Computed values

crystal & space group & system & functional & volume [Å³ per atom] & measured \\
\hline
sodium lanthanum hafnium oxide (NaLaHf$_{2}$O$_{6}$) & #121 & - & WC & 13.2 & - \\
1T-TiS2 & P-3m1 & +2% biaxial strain in the (0001) plane & r²SCAN+rVV10 & 19.8 & unstrained TiS2 (P-3m1): volume 19.14 Å³/atom (diffraction) \\
niobium molybdenum sulfide (NbMo$_{3}$S$_{8}$) & #187 & - & rev-vdW-DF2 & 18.2 & - \\
Ga & Cmce & - & PBEsol & 19.0 & volume 19.59 Å³/atom (diffraction) \\
wurtzite CdSe & #186 & - & PET-MAD-S 1.6 (machine-learned potential) & 28.8 & volume 28.05 Å³/atom (diffraction) \\
gallium phosphide (GaP) & #166 & - & r²SCAN & 20.6 & GaP (F-43m): volume 20.24 Å³/atom (diffraction) \\
Zn$_{4}$SnSeTe$_{4}$ & #8 & - & PET-OMAD-S (machine-learned potential) & 26.1 & - \\
NbHfCN & #123 & - & PBEsol & 11.3 & - \\
Au & Im-3m & - & PET-MAD-S 1.6 (machine-learned potential) & 17.8 & Au (Fm-3m): volume 16.96 Å³/atom (diffraction) \\
KNaTa2S6 & P4/mmm & at 8 GPa & PBEsol & 20.4 & - \\
gallium yttrium hydride (GaY$_{2}$H$_{9}$) & #164 & - & PET-OMat-S (machine-learned potential) & 15.8 & - \\
tin germanide (SnGe) & #12 & +1.5% biaxial strain in the (010) plane & PBEsol & 23.1 & - \\
Cd3PAs & Cmme & - & PBE & 25.8 & - \\
NiAs-type AlP & - & -0.5% biaxial strain in the (0001) plane & PBEsol & 15.8 & - \\
MgZnO2 & R-3m & -1.5% uniaxial strain along [11-20] & PBEsol+D3 & 9.3 & - \\
zirconium platinum silicide (ZrPtSi$_{4}$) & #38 & - & PBEsol & 15.2 & - \\